Simulation summary

optB86b-vdW predicts that pyrochlore Nd2Zr2O7 has a sound velocity, longitudinal of 6.77 km s⁻¹, a speed of sound (shear) of 3.77 km s⁻¹ and a Debye temperature of 520 K. When it is measured, the Debye temperature is 514 K (pyrochlore, powder, calorimetric, heat capacity). DFT (PBE) gives tetragonal TlInTe2 (I4/mcm, No. 140) a sound velocity, longitudinal of 2.20 km s⁻¹, a speed of sound (shear) of 1.24 km s⁻¹ and a Debye temperature of 125 K. Experimentally, TlInTe2 (I4/mcm) has a Debye temperature of 148 K (TlSe type). r2SCAN meta-GGA predicts that bcc Fe (Im-3m) has a sound velocity, longitudinal of 5.81 km s⁻¹, a speed of sound (shear) of 2.91 km s⁻¹ and a Debye temperature of 420 K. Experimentally, it has a longitudinal speed of sound of 5.95 km/s (polycrystal, 295 K), a transverse speed of sound of 3230 m/s (from measured elastic properties) and a Debye temperature of 467 K (bulk Fe, approximate value). DFT (PBEsol) predicts that shandite Co3Sn2S2 has a sound velocity, longitudinal of 5.27 km s⁻¹, a speed of sound (shear) of 2.97 km s⁻¹ and a Debye temperature of 398 K. rev-vdW-DF2 gives KI (Fm-3m, No. 225) a sound velocity, longitudinal of 2.63 km s⁻¹, a speed of sound (shear) of 1.46 km s⁻¹ and a Debye temperature of 130 K. In experiments on it, the longitudinal speed of sound is 2.62 km/s (at 298 K), the transverse speed of sound is 1.387 km/s (rock salt, single crystal, 298 K, Hill average of single-crystal constants, ultrasonic pulse) and the Debye temperature is 125.4 K (NaCl structure, from elastic constants). vdW-DF3-opt2 predicts that NdAlGe (I41md, No. 109) has a sound velocity, longitudinal of 5.04 km s⁻¹, a speed of sound (shear) of 3.02 km s⁻¹ and a Debye temperature of 353 K. rev-vdW-DF2 gives K (Im-3m, No. 229) a sound velocity, longitudinal of 2.42 km s⁻¹, a speed of sound (shear) of 1.12 km s⁻¹ and a Debye temperature of 83.5 K. Measurements on it find a longitudinal speed of sound of 2.275 km/s (298 K, quasi-isotropic), a transverse speed of sound of 1230 m/s, or 1.23 km/s (bcc) and a Debye temperature of 91 K (bcc). revPBE+D3 gives YCo3B2 (P6/mmm, No. 191) a sound velocity, longitudinal of 7.35 km s⁻¹, a speed of sound (shear) of 4.29 km s⁻¹ and a Debye temperature of 645 K. Measurements on it find a Debye temperature of 573 K (calorimetric, specific heat). DFT-LDA gives CoPS3 (C2/m, No. 12) a sound velocity, longitudinal of 4.27 km s⁻¹, a speed of sound (shear) of 2.26 km s⁻¹ and a Debye temperature of 255 K. DFT (PBEsol) gives Eu2O2(SO4) (C2/c, No. 15) a sound velocity, longitudinal of 5.14 km s⁻¹, a speed of sound (shear) of 2.58 km s⁻¹ and a Debye temperature of 373 K. Experiment gives it a Debye temperature of 360 K (powder, calorimetric, common value for Y, La and Eu compounds, +/-50 K, heat-pulse calorimetry). AM05 gives FeGa3 (P42/mnm, No. 136) a sound velocity, longitudinal of 5.54 km s⁻¹, a speed of sound (shear) of 3.24 km s⁻¹ and a Debye temperature of 428 K. Experiment gives it a Debye temperature of 382 K (single crystal, calorimetric, T^3 term of heat capacity below 3 K). optB88-vdW predicts that rock-salt HfN (Fm-3m) has a sound velocity, longitudinal of 5.95 km s⁻¹, a speed of sound (shear) of 3.36 km s⁻¹ and a Debye temperature of 483 K. In experiments on HfN (Fm-3m), the Debye temperature is 421 K (B1, calorimetric, computed per mole of metal atoms only, low-temperature specific heat). rev-vdW-DF2 gives HfRh3 (Pm-3m) a sound velocity, longitudinal of 5.44 km s⁻¹, a speed of sound (shear) of 3.01 km s⁻¹ and a Debye temperature of 401 K. Experiment gives HfRh3 (Pm-3m) a Debye temperature of 400 K (calorimetric, annealed 3 h at 1700 C). MS2 gives IrSb3 (Im-3, No. 204) a sound velocity, longitudinal of 4.64 km s⁻¹, a speed of sound (shear) of 2.68 km s⁻¹ and a Debye temperature of 302 K. As measured, it has a longitudinal speed of sound of 4675 m/s (skutterudite, 298 K, ultrasonic), a transverse speed of sound of 2717 m/s (skutterudite, 298 K, ultrasonic) and a Debye temperature of 303 K (skutterudite). BEEF-vdW gives PbTaSe2 (P-6m2, No. 187) a sound velocity, longitudinal of 3.12 km s⁻¹, a speed of sound (shear) of 1.58 km s⁻¹ and a Debye temperature of 165 K. Experimentally, PbTaSe2 (P-6m2) has a Debye temperature of 144 K (single crystal, calorimetric, low-temperature heat capacity). vdW-DF2 predicts that Cu3Mg(OH)6Cl2 (P-3m1, No. 164) has a sound velocity, longitudinal of 4.84 km s⁻¹, a speed of sound (shear) of 2.71 km s⁻¹ and a Debye temperature of 388 K.